At the DFT (LDA) level, trigonal silver gallium sulfide (P3m1) (remark: doubtful) shows an orientationally averaged electronic relative permittivity εr,∞ of 11.39 and a zero-frequency electronic refractive index (directional average) of 3.375. In the lab, AgGaS2 (I-42d) shows an electronic permittivity of 5.7 (optical reflectivity). In the lab, AgGaS2 (chalcopyrite, I-42d) shows a refractive index of 2.4 (mid-infrared). At the TM level, tetragonal Pt3Hf2Sc (P4/mmm) shows an E_f of -1.0 eV atom⁻¹. At the PBE0 level, Ge2BiSbSe5 (R3m) (remark: doubtful) shows a calculated smallest direct gap of 0.714 eV. According to DFT (r2SCAN), monoclinic Cd2CaCs2Se4 (C2/m) ((010) in-plane biaxial strain of -1%) has a unit-cell parameter a of 16.40 angstrom, a unit-cell edge length b of 4.412 angstrom, a lattice parameter c of 8.372 angstrom, a density of 4.879 g/cm^3, an average nearest-neighbour interatomic distance of 2.896 angstrom and a shortest Cd–X distance (X in the first shell) of 2.577 angstrom.